revPBE predicts that orthorhombic zinc germanium nitride in Pna21, orthorhombic (-1.5% biaxial strain parallel to (001)) has a conduction-band effective mass of 0.19 m0.

WC predicts that HfTiO4 (hafnium titanate) in I-4m2, tetragonal (remark: doubtful: it includes the strain energy of another functional's geometry) has a ΔHf of -3.34 eV per atom. As measured, HfTiO4 (orthorhombic alpha-PbO2 type, disordered, Pbcn) has a formation enthalpy of -2034 kJ/mol (powder, 298 K, oxide-melt solution calorimetry with tabulated oxide enthalpies).

PET-MAD-S 1.6 (machine-learned potential) predicts that GaBP2 in R3m, rhombohedral has a lowest q = 0 optical phonon frequency ν_opt (minus sign if imaginary) of 134.4 1/cm.

PET-OMat-S (machine-learned potential) predicts that Cu2NiAg in F-43m, cubic has a lowest q = 0 optical phonon frequency ν_opt (minus sign if imaginary) of 152.9 1/cm.

DFT-r2SCAN predicts that cubic cesium tin bromide (+1% biaxial (110) strain at constant perpendicular cell length) has a hole effective mass (harmonic mean over directions) of 0.075 m0, a strain energy of 1.018 meV per atom and a mean in-plane normal stress in the tension-positive convention of 0.479 GPa.

DFT-r2SCAN gives SrMnOF4 in Fdd2, orthorhombic a maximum local spin moment of 2.650 Bohr magnetons.

DFT (LDA) gives a two-dimensional crystal of Pt2STe (+1% uniaxial strain along the shortest lattice vector, other dimensions fixed) a density of states within about 0.2 eV of the Fermi energy of 0.557 states/eV per atom, a strain energy of 0.584 meV per atom and a 2D uniaxial stress σ (positive in tension) of 0.667 N/m.

PET-OMAD-S (machine-learned potential) predicts that VW3 in Cmmm, orthorhombic (+2.4% biaxial strain parallel to (010)) has a lowest q = 0 optical phonon frequency ν_opt (minus sign if imaginary) of 83.88 1/cm.

DFT-PBE predicts that In3PAsSb in Cm, monoclinic has a ΔHf of -0.17 eV per atom.

DFT-PBEsol predicts that HgTe in P3221 has a theoretical Eg (direct) of 0.513 eV. Measurements on HgTe (zincblende, F-43m) find a band gap of 0.0 eV (298 K, zero-gap, direct).

DFT-PBE gives Lu2TaNbO8 in P2, monoclinic (+2.4% biaxial strain parallel to (010)) a lattice parameter a of 5.211 angstrom, a b lattice parameter of 5.322 angstrom, a cell length c of 5.392 angstrom, a crystallographic density Dx of 8.392 g/cc, a ⟨dNN⟩ of 1.989 angstrom and a shortest Nb–X distance (X in the first shell) of 1.871 angstrom.

DFT-r2SCAN predicts that PtNiGe2 in Pmn21 (+0.5% biaxial strain in the (001) plane) has a density of states within about 0.2 eV of the Fermi energy of 0.309 states/eV per atom, a strain energy of 0.429 meV per atom and a mean in-plane normal stress in the tension-positive convention of 1.088 GPa.

PET-OMat-S (machine-learned potential) gives K3Mo2O7I in P63/mmc, hexagonal (remark: without LO-TO splitting) a highest phonon wavenumber at q = 0 (without LO–TO splitting) of 883 1/cm.

PET-MAD-S 1.6 (machine-learned potential) gives B1 lead selenide (-0.8% uniaxial deformation along [110]) a strain energy of 0.218 meV per atom and a uniaxial stress (+ tensile, − compressive) of -0.314 GPa.

DFT-PBE predicts that Lu4Co7Ge6 in Im-3m, cubic has a V/N of 15.1 Å3/atom.

HSE06@PBE gives InAl5As6 in P3m1, trigonal (shear strain of +1.2% between the [1-100] and [11-20] directions) a theoretical Eg (direct) of 1.792 eV.